## B2 TiAu (#221)
PBEsol results
volume per atom: 17 Å^3/atom
experiment: volume 17.23 Å³/atom (diffraction)

## BaTeF6 (#43), uniaxial strain ∥ [010]: -1%
PET-OMat-S (machine-learned potential) results
volume per atom: 17 Å^3/atom
experiment: unstrained BaTeF6 (Fdd2): volume 16.11 Å³/atom (diffraction)

## FeSi-type RuSi (P213)
PBE results
volume per atom: 13 Å^3/atom

## Ta2O5 (#55)
PBE results
volume per atom: 18 Å^3/atom
experiment: Ta2O5 (Pmmm): volume 12.73 Å³/atom (diffraction)

## BaSr2Sn3O9 (#123)
AM05 results
volume per atom: 14 Å^3/atom

## Co2InP (#4)
PBEsol results
volume per atom: 13 Å^3/atom

## molybdite (MoO3)
LDA results
volume per atom: 12 Å^3/atom
experiment: volume 12.69 Å³/atom (diffraction)

## HfZrN (#6), +0.75% biaxial strain parallel to (001)
PET-OMat-S (machine-learned potential) results
volume per atom: 16 Å^3/atom